Calculated properties

Within revTPSS, Mo2PbSrO8 [I-4] is found to have a hole eff. mass (directional harmonic avg.) of 2.113 m0. Within r2SCAN+D3(BJ), gray arsenic [R-3m] is found to have a mean atomic volume of 21.5 A^3/atom. In the lab, it shows a volume of 21.52 Å³/atom (299 K, diffraction). Within HSE, Co2Ga2Se5 [P-3m1] (at 3 GPa) (remark: doubtful) is found to have an electronic density of states near the Fermi level (within about 0.2 eV) of 0.146 states/eV per atom. Within r²SCAN, GaCdAg6 [P4/mmm] (on the lattice of Ag6ZnGa) is found to have an average nearest-neighbour interatomic distance of 2.834 Å and a Cd-site bond length averaged over the 12 nearest neighbours of 2.895 Å. Within GW (G0W0@r2SCAN), SbSe2 [C2/m] (+2% biaxial strain in the (001) plane) is found to have a theoretical electronic band gap of 1.18 eV. Within r2SCAN+D3(BJ), BiAs7Te12 [Pm] is found to have a formation energy from the elements of 0.02 eV atom⁻¹. gamma-TiAl [P4/mmm] was studied in EAM (force field), where its lowest q = 0 optical phonon frequency ν_opt (minus sign if imaginary) equals 161.1 1/cm. Sn2CuNi8Pt [P3m1] was studied in r²SCAN, where its crystallographic density D_x equals 10.74 g/cc, its average nearest-neighbour interatomic distance equals 2.485 Å, its a equals 4.119 Å, its length of lattice vector c equals 10.16 Å and its Pt-site bond length averaged over the 8 nearest neighbours equals 2.514 Å. α-oxygen (-1.5% biaxial strain in the (100) plane) was studied in rVV10 (remark: doubtful), where its hole eff. mass (directional harmonic avg.) equals 4.519 m0. V3Mn5 [Cmmm] (on the lattice of Mo5V3) was studied in r²SCAN (remark: doubtful), where its average nearest-neighbour interatomic distance equals 2.647 Å and its Mn-site bond distance averaged over the first neighbor shell equals 2.772 Å. Within M06-SX, CrUBa2O6 [P4/mmm] (P4/mmm order with 67% unlike pairs) is found to have a magnetic moment per atom of 0.40 Bohr magnetons per atom. Within r2SCAN+rVV10, C10H14O4Pt [P-1] (at 1.5 GPa) is found to have an a of 5.428 Å, a cell parameter along the b axis of 6.568 Å, a length of lattice vector c of 7.729 Å, a crystallographic density D_x of 2.722 g/cc, an average nearest-neighbour interatomic distance of 1.172 Å and a minimum first-shell distance around C of 1.081 Å. As measured, C10H14O4Pt (P-1) has a = 5.724, b = 7.075, c = 7.942 Å (single crystal, 200 K, single-crystal X-ray diffraction, on the paper's own axes). ordered K0.5Rb1.5NaIrBr6 [Cm] was studied in GGA-PBEsol (remark: doubtful), where its hole eff. mass (directional harmonic avg.) equals 2.472 m0. Within r²SCAN, Pb4Ni3Pt2 [P3m1] is found to have a mean atomic volume of 19.0 A^3/atom. La4RhAu2In [R-3m] was studied in PET-MAD-S 1.6 (machine-learned potential), where its mean atomic volume equals 26.3 A^3/atom. Within r²SCAN, Bi2RuO6 [C2/m] (-0.8% biaxial strain in the (100) plane) is found to have a longest Bi–neighbour distance in the first coordination sphere of 2.649 Å and a strain perpendicular to the (100) plane of 1.025 %. Within r2SCAN+rVV10, a sheet of Ge2S3Te (+0.8% biaxial strain in its plane) is found to have an E_vac − E_F of 5.44 eV. Pt3CuRh [I4mm] was studied in GGA-PBEsol, where its formation energy from the elements equals 0.02 eV atom⁻¹. Within HSE06@PBE, ordered Mg0.25Zn0.75O [Pm] (+0.75% uniaxial strain along [001]) is found to have a theoretical minimum vertical band gap of 3.104 eV. When Mg0.25Zn0.75O (alloy, P63mc) is measured, the band gap is 3.83 eV (film, optical absorption). In4Nb2Ca [I4/mmm] was studied in HSE, where its lowest q = 0 optical phonon frequency ν_opt (minus sign if imaginary) equals 76.74 1/cm. Pt4NbSe8Te2 [P3m1] (+2.4% biaxial strain in the (0001) plane) was studied in optB88-vdW, where its electronic density of states near the Fermi level (within about 0.4 eV) equals 0.368 states/eV per atom. Within N12-SX, Pt2ZrS2Se4 [P-3m1] is found to have a theoretical minimum vertical band gap of 0.942 eV. Mo10B4AsP [I422] (+2% uniaxial strain along [100], other dimensions held) was studied in r²SCAN, where its theoretical electronic band gap equals 0.00 eV. Within PET-OMat-S (machine-learned potential), SnCoTiLi [F-43m] (on the lattice of LiTiRhSn) is found to have a bulk modulus K of 82 GPa.